Calculated properties

AM05 run on PbZrO3 in Imma, No. 74, Au(Pb) defect, on 1 of 8 sublattice sites (remark: doubtful: it includes the strain energy of another functional's geometry) finished: ΔE_sub = 4.41 eV
rev-vdW-DF2 run on As in Imma, No. 74 finished: volume = 21.8 Å³ per atom [experimental value: As (R-3m): volume = 21.52 Å³/atom (299 K, diffraction)]